- LaYNb2O8 (P2, #3): MACE-MPA-0 (machine-learned potential) volume 13.4 Å³ per atom
- FeWCoNi (Cmme, #67): MACE-MPA-0 (machine-learned potential) volume 11.8 Å³ per atom
- ordered Hf0.6Zr0.4N (C2/m, #12), neutral V_Zr, 30-atom supercell, elemental reference states: rev-vdW-DF2 (remark: doubtful: it includes the strain energy of another functional's geometry) formation energy 2.79 eV
- CdZnAl2Ga2O8 (Imm2, #44): GGA-PBEsol formation energy -2.18 eV per atom
- Sb2SeTe2 (Pm), sheet, 1 layer: PBE+D3(BJ) calculated band gap 0.67 eV [lab value: bulk Sb2SeTe2 (alloy, R-3m): band gap = 0.38 eV (4.2 K, infrared transmission)]
- CdZn2In2O6 (R3m), Au substituting for Zn (site 1 of 2), 1 in 8: HSE06 calculated gap between filled and empty levels 0.191 eV, net spin moment of the cell 1 μB, largest spin moment on one atom 0.455 μB
- face-centered cubic Al: GGA-PBE lattice constant a 4.040 Å, density 2.718 g/cm³, mean distance to the nearest neighbour 2.857 Å, shortest distance between two atoms 2.857 Å [lab value: a = 4.05 Å (fcc, 298 K, X-ray diffraction), density = 2.699 g/cm³ (nominal density)]
- beta-NaS(11-20) surface (P63/mmc, #194), 8.9 Å thick film: r²SCAN mean distance to the nearest neighbour 2.449 Å, distance between the film's outermost nuclei 6.740 Å, shortest distance between two atoms 2.146 Å
- 1T-TiS2, neutral V_Ti, 27-atom supercell: PBE+D3(BJ) (remark: doubtful: the cell, or its vacuum, may be too small for this result) density of states within about 0.4 eV of the Fermi level 0.141 states/eV per atom
- MoNbTe4 (P-6m2, #187): rev-vdW-DF2 (remark: doubtful) lattice constant c 13.80 Å
- SnGe (F-43m), (110) surface, 11.0 Å film, hydrogen-capped: GGA-PBE ionization potential 4.48 eV
- Sr2HfZrO6 (I4/m, #87): GGA-PBEsol lowest optical phonon at the zone centre (negative if imaginary) -82.99 cm⁻¹
- SiO2(010) surface (Pna21, #33), 7.1 Å thick film: PBE+D3 electron affinity 4.24 eV [lab value: SiO2 (amorphous): electron affinity = 0.9 eV (298 K)]
- PbSO3(010) surface (P21/m, #11), 10.6 Å thick film: GGA-PBEsol ionization potential 6.16 eV
- ordered Ga0.5Al0.5As(11-20) surface (P3m1, #156), 6.0 Å thick film: WC ionization potential 5.31 eV
- MgCdZnO3 (P3m1), N substituting for O (next to 3 Cd and 3 Zn), 1 in 12: GGA-PBEsol (remark: doubtful: the moment doesn't fit the electron count, so bands are partly filled on this k-mesh) net spin moment of the cell 0.887 μB, largest spin moment on one atom 0.311 μB